Computed values

crystal	space group	system	method	remark	result	experimental value
Ag2 Cu4 Pt1	I4/mmm	-	EAM (force field)	doubtful: it relaxed to a cell whose proportions differ from the given one's by over 8%	lowest optical phonon at the zone centre (negative if imaginary) -71.76 cm⁻¹	-
3R-MoS2	-	+2% uniaxial strain along [1-100], other dimensions held	DFT (LDA)	-	lowest optical phonon at the zone centre (negative if imaginary) 289.8 cm⁻¹	-
Cu2CdSiSeSTe2	P1	-	MACE-MPA-0 (machine-learned potential)	-	formation energy -0.31 eV/atom	-
Mg4 Se3 Te1	P63mc	-	DFT (r2SCAN)	-	volume 27.9 Å³/atom	-
Au1 Cu1 Mg1 Sc1	F-43m	-	MACE-MPA-0 (machine-learned potential)	without LO-TO splitting	highest zone-center phonon 221 cm-1	-
Hf1 O2	Pa-3	-	hybrid DFT (HSE06)	-	calculated smallest direct gap 6.155 eV	Hf1 O2 (phase not stated): smallest direct gap 5.9 eV
HfSi2	P6222	-	r2SCAN+SOC	-	density of states within about 0.2 eV of the Fermi level 0.320 states/eV per atom	-
Ba1 In2 Se2 Te2	Cccm	-	DFT (PBEsol)	-	static dielectric constant 12.9	-
Ga1 Li1 Pt1 Zr1	F-43m	-	r2SCAN+D3(BJ)-ATM	-	mean electronic relative permittivity 16.26; long-wavelength refractive index (mean over directions) 4.032; birefringence (extraordinary less ordinary index) 0.000	-
Pb3Ge5	Amm2	-	hybrid DFT (HSE06)	-	volume 29.4 Å³/atom	-
Cd4 Hg2 S3 Se3	P3m1	-	DFT (PBEsol)	-	elastic constant C44 13.20 GPa; Poisson's ratio (Hill average) 0.372; longitudinal speed of sound in a polycrystal 3.518 km/s; transverse speed of sound in a polycrystal 1.587 km/s; elastic Debye temperature 178.5 K	-
H2 O6 P2 Zr1	P-3m1	-	HSE06+D3	-	lattice constant a 5.443 Å; density 2.946 g/cm³; mean distance to the nearest neighbour 1.520 Å; mean distance from P to its 4 nearest neighbours 1.484 Å	a = 5.418, c = 5.579 Å (diffraction)
Mg3 N2	P63/mmc	+3% biaxial strain in the (0001) plane, other dimensions held	DFT (r2SCAN)	-	mean distance to the nearest neighbour 2.099 Å; shortest distance from N to its first shell of neighbours 2.054 Å; longest distance from N to its first shell of neighbours 2.265 Å	-
Ag2 Ga1 Y2	Cmmm	on the lattice of Y2Cu2Ga	r2SCAN+rVV10	-	density of states within about 0.2 eV of the Fermi level 0.532 states/eV per atom	-
B2 NiMn	-	+3% uniaxial strain along [001]	DFT (LDA)	-	calculated band gap 0.00 eV	unstrained NiMn (L1_0, P4/mmm): band gap 0 eV (a metal, no gap)
Mg4 O9 Ta2	P63/m	-	DFT (PBEsol)	doubtful	hole mass (harmonic mean over directions) 2.295 m_e	-
Co2 Nb1 Pt1	Fm-3m	-	hybrid DFT (HSE06)	doubtful: the cell is unstable against strain in DFT	bulk modulus 209 GPa	-
C2 Na2 Pd1	P-3m1	-3.6% uniaxial strain along [0001], other dimensions held	PET-MAD-S 1.6+D3(BJ) (machine-learned potential)	-	energy relative to the unstrained cell 29.74 meV/atom; uniaxial stress, positive in tension -16.42 GPa	-
Al1 B2 In1 N4	Pm	-	DFT (PBEsol)	-	volume 9.0 Å³/atom	-
Be1 S2 Zn1	P3m1	-3% uniaxial strain along [1-100]	MACE-MPA-0 (machine-learned potential)	-	volume 17.1 Å³/atom	-
Ti2TaW5	C2/m	-	PET-OMAD-S (machine-learned potential)	-	volume 15.8 Å³/atom	-
Co2 Cu3 Ni1 Sn6	R-3	at 16 GPa	N12	-	density of states within about 0.4 eV of the Fermi level 0.473 states/eV per atom	-
Al1 Ir1 Mo4 Nb2	Pm	-	DFT (PBEsol)	-	bulk modulus 245 GPa	-
As4 B1 Ga2 In1	R3m	-1.6% biaxial strain in the (0001) plane	v2-sregTM	-	density of states within about 0.2 eV of the Fermi level 0.030 states/eV per atom	-
C3 Ta2 Ti1	P4/nmm	-	DFT (r2SCAN)	-	resistivity from phonons at 300 K (in the basal plane) 22.11 μΩ cm; resistivity from phonons at 300 K (along c) 19.16 μΩ cm; electron-phonon coupling constant λ 0.760; electrons' mean free path at 300 K 4.540 nm	-
Ag2 F6 Ga1 Li1	Fm-3m	-	DFT (r2SCAN)	doubtful	hole mass (harmonic mean over directions) 2.773 m_e	-
Ba1 N4 Si2 Zn1	I-4	-	DFT (r2SCAN)	-	volume 12.7 Å³/atom	-
Ni3 Ti1	Fmmm	-	DFT (PBEsol)	-	density of states within about 0.4 eV of the Fermi level 0.965 states/eV per atom	-
S8 Sn1 Ti2 Zr1	Cm	-	rVV10	-	volume 21.9 Å³/atom	-
wurtsalt ZnZrN2	P3m1	-	CAM-B3LYP	-	calculated band gap 6.16 eV	-
Mg2 Pd3 Sb1	P-3m1	-	r2SCAN-L	-	volume 16.8 Å³/atom	-
CaNiLiGa	R3m	-	DFT (PBEsol)	doubtful	mean Fermi velocity 4.436 10⁵ m/s	-